First-principles data

## ThCr2Si2-type LaNi2As2, at 1.5 gigapascals
DFT-PBE results
density of states within about 0.2 eV of the Fermi energy: 0.446 states/eV per atom

## tetragonal ZrTiO4 (P-4m2, no. 115), at 2 gigapascals
DFT-PBEsol results
remark: doubtful
conduction-band effective mass: 0.98 mₑ

## Au2ZnSiH8 (P3m1)
PBE+D3(BJ) results
E_f: 0.44 eV/atom

## tetragonal CoSb2O4 (P42/mbc, no. 135)
DFT-r2SCAN results
maximum spin magnetic moment on a single atom: 2.660 μB
experiment: ordered moment = 3.73 μB (for Co)

## tetragonal SrRu2SnO6 (P4/mmm, no. 123), at 8 gigapascals
DFT (LDA) results
calculated VBM–CBM gap: 0.00 eV

## rhombohedral LiHTa2O6 (R3, no. 146)
PBE0@PBE results
calculated direct band gap: 6.170 eV

## Ti5C2N3 (C2/m), +1.5% biaxial strain in the (001) plane, other dimensions held
GFN1-xTB (tight binding) results
E(ε) − E(0): 7.902 meV/atom
avg. in-plane stress (+ = tension): 8.156 GPa

## cubic YIr2 (Fd-3m, no. 227), using the YAl2 cell parameters
DFT-r2SCAN results
density of states within about 0.2 eV of the Fermi energy: 0.664 states/eV per atom

## PbGeSTe (R3m)
DFT-PBEsol results
conduction-band effective mass: 0.14 mₑ

## orthorhombic HfZrNb2O8 (Amm2, no. 38)
DFT-PBEsol results
remark: doubtful: the average over energy may be far from the value at the Fermi level itself, and can even change the other way
density of states within about 0.4 eV of the Fermi energy: 0.572 states/eV per atom

## orthorhombic Al4AsSb3 (Amm2, no. 38)
PBE+D3(BJ) results
lowest zone-centre optic mode frequency (negative when imaginary): 49.93 1/cm

## cubic CdZn3S4 (P-43m, no. 215)
LDA (VWN) results
calculated VBM–CBM gap: 1.59 eV
experiment: Cd0.25Zn0.75S (alloy, P63mc): band gap = 3.2 eV (film, optical absorption)

## trigonal MgCdZn2O4 (P3m1, no. 156)
DFT-PBEsol results
mean atomic volume: 12.9 Å³ per atom

## tetragonal AlSi2NbO8 (I-4m2, no. 119)
DFT-r2SCAN results
remark: doubtful: it includes the strain energy of another functional's geometry
E_f: -2.90 eV/atom

## orthorhombic Sn2RuTaO6 (Pmm2, no. 25)
AM05 results
density of states within about 0.2 eV of the Fermi energy: 0.318 states/eV per atom
near-E_F spin polarization: -26.47 %
maximum spin magnetic moment on a single atom: 0.542 μB

## CoCl2, sheet, +4% uniaxial strain along a shortest lattice vector
DFT-HSE06 results
electron affinity (EA): 4.49 eV